Calculated properties

Task: estimate the PET-OMat-S (machine-learned potential) result for NiCuAl (No. 107).
Answer: compression modulus 149 GPa

Task: estimate the GGA-PBEsol result for ordered Ga$_{0.5}$Al$_{0.5}$N (No. 123).
Answer: compression modulus 249 GPa

Q: What does r²SCAN give for Nb2TaRu3 (P4/mmm)?
A: The compression modulus is 248 GPa.

Task: estimate the PET-OMAD-S (machine-learned potential) result for geikielite (MgTiO3) (R-3) (at 7.5 GPa).
Answer: compression modulus 202 GPa
As measured, MgTiO3 (R-3) has a bulk modulus of 161 GPa (single crystal, high-pressure single-crystal X-ray diffraction).

Task: estimate the GGA-PBEsol result for half-Heusler HfNiSi.
Answer: compression modulus 168 GPa

Task: estimate the GGA-PBEsol result for zinc-blende InP.
Answer: compression modulus 67 GPa
As measured, InP (F-43m) has a bulk modulus of 71 GPa (from measured elastic constants).

Q: What does PET-OMAD-S (machine-learned potential) give for InGa3Sb4 (P-43m)?
A: The compression modulus is 48 GPa.

Q: What does GGA-PBEsol give for antifluorite dipotassium hexachloroplatinate?
A: The compression modulus is 16 GPa.

Task: estimate the GGA-PBEsol result for InBP$_2$ (No. 156).
Answer: compression modulus 88 GPa

Q: What does GGA-PBEsol give for rock-salt RbCl (No. 225) (0.5 GPa)?
A: The compression modulus is 19 GPa.
Experimentally, RbCl (NaCl structure, Fm-3m) at ambient pressure has a bulk modulus of 15.6 GPa (298 K, adiabatic).

Task: estimate the GGA-PBEsol result for HfW$_3$Al$_2$C$_2$ (No. 156).
Answer: compression modulus 202 GPa

Q: What does PET-OMAD-S (machine-learned potential) give for Al$_3$PSb$_2$ (No. 156)?
A: The compression modulus is 59 GPa.

Task: estimate the GGA-PBEsol result for GeC (No. 166) (under biaxial strain of -1.2% in the (0001) plane).
Answer: compression modulus 179 GPa

Q: What does GGA-PBEsol give for rock-salt SrS (No. 225) (4 GPa)?
A: The compression modulus is 70 GPa.
When SrS (Fm-3m) at ambient pressure is measured, the bulk modulus is 58 GPa (powder).

Task: estimate the PET-OMAD-S (machine-learned potential) result for half-Heusler TiPtGe (F-43m) (at 3 GPa).
Answer: compression modulus 172 GPa

Task: estimate the GGA-PBEsol result for WRuSi (F-43m).
Answer: compression modulus 242 GPa

Q: What does PET-OMAD-S (machine-learned potential) give for AlB2-type LuB$_2$ (No. 191)?
A: The compression modulus is 178 GPa.

Task: estimate the GGA-PBE result for L12 ScAl$_3$ (No. 221).
Answer: compression modulus 87 GPa
Experiment gives it a bulk modulus of 99 GPa (L1_2, 298 K).

Q: What does CHGNet 0.3.0 (machine-learned potential) give for K2NaInF6 (Fm-3m)?
A: The compression modulus is 35 GPa.

Task: estimate the GGA-PBEsol result for AgAuSn$_2$ (No. 164).
Answer: compression modulus 80 GPa

Task: estimate the GGA-PBEsol result for L12 Pt$_3$In (No. 221).
Answer: compression modulus 229 GPa

Q: What does PET-OMAD-S (machine-learned potential) give for VCoSi (F-43m)?
A: The compression modulus is 196 GPa.

Q: What does GGA-PBE give for NiCu$_2$Al (No. 10)?
A: The compression modulus is 147 GPa.

Q: What does GGA-PBEsol give for NbMoRuC (No. 187)?
A: The compression modulus is 277 GPa.